DFT results

1. hexagonal niobium tungsten telluride NbWTe₄ (P6̄m2), neutral lithium interstitial, 24-atom cell: rev-vdW-DF2 (remark: doubtful) DOS near EF (about ±0.4 eV) 0.345 states/eV per atom
2. tetragonal hafnium germanide Hf₃Ge₂ (P4/mbm), (100) facet, 7.1 Å film: r2SCAN work function φ 3.91 eV
3. rhombohedral titanium tantalum niobium carbide TiTa₃NbC₅ (R3m): MACE-MPA-0 (machine-learned potential) compression modulus 341 GPa
4. rhombohedral gallium aluminum nitride GaAl₅N₆ (R3), magnesium-on-aluminum substitution (site 3 of 3), 1 in 20: r2SCAN net spin magnetisation per cell 0.931 Bohr magnetons, highest spin moment of any atom 0.094 Bohr magnetons
5. monoclinic Sn₃S₄Se₂ (Cm), freestanding sheet, 1 layer: PBE+D3(BJ) average nearest-neighbor distance 2.614 Å, thickness excluding van der Waals radii 3.133 Å, length of lattice vector a 3.719 Å, b-axis lattice constant 19.30 Å
6. rhombohedral ordered AlP₀.₅As₀.₅ (R3m), (112̄0) facet, 13.8 Å film: HSE06 IP 5.94 eV
7. trigonal ordered Sn₀.₃₇₅Si₀.₁₂₅Ge₀.₅ (P3m1), aluminum-on-silicon substitution, 1 in 4: PBE DOS near EF (about ±0.4 eV) 0.130 states/eV per atom
8. rhombohedral MoSi₄C₅ (R3m): LDA DOS near EF (about ±0.4 eV) 0.186 states/eV per atom
9. cubic magnesium oxide MgO (Fm3̄m), (110) facet, 12.0 Å film: PBE γ_surf 2.16 J m-2 [expt.: MgO (Fm-3m): surface energy 1.2 J/m² (experimental)]
10. tetragonal magnesium tin zinc oxide MgSnZn₈O₁₀ (P4̄): mBJ electron effective mass m* 0.57 m_0
11. 3C-Ag, substitutional copper atom, 1 in 27: PBEsol energy of substitution 0.37 eV
12. triclinic copper manganese oxide CuMnO₂ (P1̄): WC highest spin moment of any atom 3.418 Bohr magnetons [expt.: ordered moment 3.05 μB (triclinic, magnetically ordered, powder, for Mn, earlier neutron diffraction)]
13. platinum sulfide PtS₂, freestanding sheet: PBE IP 6.36 eV
14. orthorhombic ordered Sr₀.₅Ca₀.₅H₂ (Pmc2₁), (010) facet, 20.8 Å film: LDA calculated direct band gap 2.700 eV
15. cubic manganese iron titanium oxide MnFeTi₄O₈ (F4̄3m): PBEsol density ρ 4.766 g cm⁻³, average nearest-neighbor distance 1.980 Å, length of lattice vector a 8.433 Å, average distance d_avg from Mn to the 4 nearest atoms 1.986 Å, average distance d_avg from Fe to the 4 nearest atoms 1.935 Å
16. tetragonal intermetallic FeNi₂ (I4/mmm): PBE DOS near EF (about ±0.2 eV) 0.814 states/eV per atom, average Fermi velocity 3.706 10⁵ m/s, spin polarization around the Fermi energy -57.23 %, highest spin moment of any atom 2.661 Bohr magnetons
17. monoclinic magnesium zinc cadmium telluride Mg₃ZnCd₂Te₆ (Cm), (010) facet, 20.4 Å film: r2SCAN IP 5.76 eV
18. hexagonal intermetallic AuCuSn₂ (P6̄m2), (112̄0) facet, 6.3 Å film: PBEsol calculated bandgap 0.00 eV
19. orthorhombic intermetallic Co₄Ni₂PtCu₅ (Pmm2): r2SCAN (remark: doubtful: it includes the strain energy of another functional's geometry) Co₄Ni₃Cu₅–Co₄Pt₃Cu₅ mixing energy (Pmm2 endmembers as reference) -2.552 meV atom⁻¹
20. zinc-blende Sn₀.₅Ge₀.₅, (110) facet, 6.6 Å film, hydrogen-capped: r2SCAN IP 4.82 eV
21. Sc4AsP3 (Pm-3m): PET-OMat-S (machine-learned potential) V/N 19.3 Å3/atom
22. hexagonal Cs₃HBr₂ (P6̄m2), (112̄0) facet, 9.8 Å film: PET-OMat-S (machine-learned potential) γ_surf 0.12 J m-2
23. B19 WIr (Pmma), (100) surface, 6.7 Å film: PET-MAD-S 1.6 (machine-learned potential) γ_surf 2.98 J m-2
24. Ga3Al2As5 (Cm), P substituting for As (site 5 of 5), 1 in 15: PBE calculated widest band gap in the vicinity of the Fermi level 1.082 eV, calculated HOMO-LUMO gap 1.082 eV [expt.: Al0.40Ga0.60As (alloy, F-43m): band gap 1.92 eV (film, 296 K, band-edge photoluminescence peak energy, composition by AES)]